L12 PtFe3 (under 3 GPa pressure) was studied in DFT-PBE, where its V/N equals 12.8 A^3/atom. Experiment gives PtFe3 (Pm-3m) at ambient pressure a volume of 14.49 Å³/atom (diffraction).